AlNiZr (P-62m, no. 189); DFT-PBEsol; lattice constant a 6.814 Å; lattice constant c 3.487 Å; density 6.285 g/cm³; mean distance to the nearest neighbour 2.560 Å; mean distance from Zr to its 11 nearest neighbours 2.854 Å; vs measured: a = 6.915 Å (X-ray diffraction)